L12 LaSn3 (Pm-3m): theory against experiment

Band gap: measured: 0 eV (a metal, no gap) | calculated: HSE06 0.00 eV; LDA 0.00 eV; PBE+SOC 0.00 eV; LDA (VWN) 0.00 eV; MS1 0.00 eV; HSE12s 0.00 eV; rSCAN 0.00 eV; r2SCAN 0.00 eV; r2SCAN+SOC 0.00 eV; vdW-DF 0.00 eV; PBEsol 0.00 eV; AM05 0.00 eV; PBE 0.00 eV; PBEsol+D3 0.00 eV